Q: What does PBEsol+D3(BJ) give for CaPb2P2 (P-3m1) (fixed CaCd2P2 cell)?
A: The calculated electronic band gap is 0.0 eV.

Q: What does PBE give for IrCu (P-6m2) (remark: without LO-TO splitting)?
A: The maximum zone-center phonon frequency (no LO-TO splitting) is 233 cm-1.

Task: estimate the r2SCANh result for CaF2 (Fm-3m).
Answer: calculated lowest direct bandgap 9.347 eV
Experimentally, it has a smallest direct gap of 12.1 eV (far-UV reflectance).

Task: estimate the PBEsol result for cadmium cyanamide (CdCN2) (R-3m) (under 20 GPa).
Answer: minimum optical phonon frequency ω_min at the Γ point (imaginary modes negative) 259.2 cm-1

Task: estimate the PBEsol result for AlGaP2 (P-4m2).
Answer: transverse sound velocity vt of the polycrystalline aggregate 3.891 km s⁻¹ and elastic Debye temperature θD 472.1 K

Q: What does PW91 give for hcp Cd (P63/mmc) (remark: doubtful: the k-mesh, or the interpolation on it, may be too coarse)?
A: The density of states within about 0.2 eV of the Fermi energy is 0.288 states/eV per atom, the average Fermi velocity is 11.75 10⁵ m/s, the orientationally averaged unscreened plasma frequency is 8.216 eV, the basal-plane Drude plasma energy ħω_p is 7.702 eV, the c-axis Drude plasma frequency is 9.159 eV and the directionally averaged resistivity–mean free path product is 10.48 10⁻¹⁶ Ω m².

Task: estimate the GLLB-SC result for cristobalite-type boron phosphate (I-4) (+3% (100) biaxial strain).
Answer: conduction-band effective mass 0.61 m_e

Task: estimate the revPBE result for ScGaN2 (P-4m2).
Answer: calculated lowest direct bandgap 2.906 eV

Task: estimate the RPBE result for zinc-blende aluminum phosphide (F-43m) (+2% uniaxial strain parallel to [111]).
Answer: strain energy Es 3.838 meV atom⁻¹ and uniaxial tensile stress (negative in compression) 2.913 GPa

Task: estimate the PBE result for zinc-blende indium phosphide (under 6 GPa).
Answer: orientationally averaged effective hole mass (harmonic average) 0.173 m_e
Measurements on InP (F-43m) at ambient pressure find a hole mass of 0.56 m_e (300 K).

Q: What does MACE-MPA-0 (machine-learned potential) give for TiMoAlC (P63mc)?
A: The minimum optical phonon frequency ω_min at the Γ point (imaginary modes negative) is 80.73 cm-1.

Q: What does LDA give for hexagonal nickel(II) sulfide?
A: The average volume per atom is 12 A^3/atom.
In experiments on it, the volume is 13.60 Å³/atom (diffraction).

Task: estimate the PBE result for YLuP2O8 (I-4m2).
Answer: elastic Debye temperature θD 505.9 K

Task: estimate the PBEsol result for Hf2NbCN2 (P3m1).
Answer: basal-plane resistivity scaling figure of merit (ρ0λ) 8.105 10⁻¹⁶ Ω m², ρ0 × λ (∥ c) 12.00 10⁻¹⁶ Ω m², Poisson's ratio (Hill) 0.233, aggregate compressional wave velocity VP 6.643 km s⁻¹, transverse sound velocity vt of the polycrystalline aggregate 3.918 km s⁻¹ and elastic Debye temperature θD 575.1 K

Q: What does r²SCAN give for Na2Li (I4/mcm)?
A: The heat of formation is 0.1 eV per atom.

Task: estimate the PBEsol result for YGaN2 (P-4m2) (fixed InGaN2 cell).
Answer: average nearest-neighbor distance 2.005 angstrom and mean bond length between the Y site and its 4 nearest neighbours 2.163 angstrom

Task: estimate the PBEsol result for B1 cadmium oxide.
Answer: cell length a 4.703 angstrom, theoretical density 8.201 g/cm³ and average nearest-neighbor distance 2.351 angstrom
In the lab, CdO (Fm-3m) shows a = 4.695 Å (298 K) and a density of 8.15 g/cm³ (293 K, crystalline).

Q: What does RPBE give for antifluorite beryllium carbide (under 20 GPa)?
A: The average volume per atom is 6 A^3/atom.
Experiment gives Be2C (Fm-3m) at ambient pressure a volume of 6.77 Å³/atom (diffraction).

Q: What does PBEsol give for PtCoO2 (R-3m) (+1.5% (0001) biaxial strain)?
A: The basal-plane ρe-ph at 300 K is 2.581 micro-ohm cm, the phonon contribution to the c-axis resistivity at 300 K is 9440 micro-ohm cm, the λe-ph is 0.065 and the electron mean free path (EMFP) at 300 K is 55.04 nm.
Experimentally, unstrained PtCoO2 (R-3m) has a resistivity of 1.82 μΩ cm (in the basal plane, 295 K, ion-beam-patterned bars). Experimentally, unstrained PtCoO2 (delafossite 3R, R-3m) has a resistivity of 1.8 μΩ cm (single crystal, in the basal plane, 295 K, electrical transport).

Q: What does PBE give for CaIrSi3 (I4mm)?
A: The average volume per atom is 18 A^3/atom.

Task: estimate the GW (G0W0@PBE) result for diamond (carbon) (under 8 GPa).
Answer: calculated lowest direct bandgap 7.433 eV
As measured, C (Fd-3m) at ambient pressure has a smallest direct gap of 7.3 eV (ultraviolet reflectance with Kramers-Kronig analysis).

Q: What does PBEsol give for SnPb3Se4 (Pm-3m) (remark: doubtful: the cell and its end members may not have kept one structure)?
A: The mixing enthalpy with respect to Fm-3m PbSe and Fm-3m SnSe is 5.418 meV atom⁻¹.

Q: What does PBEsol give for zinc-blende SiGe (remark: without LO-TO splitting)?
A: The maximum zone-center phonon frequency (no LO-TO splitting) is 410 cm-1.
In experiments on Si0.5Ge0.5 (diamond-type random alloy, Fd-3m), the highest zone-centre phonon is 490 cm⁻¹ (film, 300 K, Raman scattering).

Q: What does r²SCAN give for AgCuSn2 (P-3m1)?
A: The heat of formation is 0.0 eV per atom.